Crystal, Symmetry, Case, Functional, Theoretical bandgap energy [eV], measured
WSSe, Cm, -1.6% biaxial strain in the (100) plane, PBE+D3(BJ), 0.9, "WSSe (P3m1): optical gap 1.84 eV (film, 1 layer, photoluminescence band centre)"
Lu2CoRu5B4, Cmmm, -, AM05, 0.0, -